{"formula": "CaSc8Pt10", "sg": "I4/m", "xc": "r2SCAN", "calculated band gap [eV]": 0.00}
{"formula": "CdClHOSe3Zn3", "sg": "P21/m", "xc": "HSE06+D3", "calculated band gap [eV]": 2.54}
{"formula": "CdP2O6N2H6", "sg": "P-3", "xc": "HSE06", "calculated band gap [eV]": 6.39}
{"formula": "Sr4PtBO3N", "sg": "Imm2", "xc": "r²SCAN+rVV10", "calculated band gap [eV]": 0.23}
{"formula": "Zn3N2 (zinc nitride)", "sg": "P-3m1", "xc": "HSE06", "calculated band gap [eV]": 0.30, "observed": "Zn3N2 (cubic anti-bixbyite, Ia-3): band gap 1.2 eV (film, optical transmittance and reflectance)"}
{"formula": "ordered Ba0.5Sr0.5MgTaN3", "sg": "Pmmn", "xc": "HSE06", "calculated band gap [eV]": 2.34}
{"formula": "Ba5V3O12Cl", "sg": "P63/m", "xc": "r²SCAN+U", "calculated band gap [eV]": 4.42}
{"formula": "WTeO5", "sg": "P21", "xc": "HSE06", "calculated band gap [eV]": 2.74}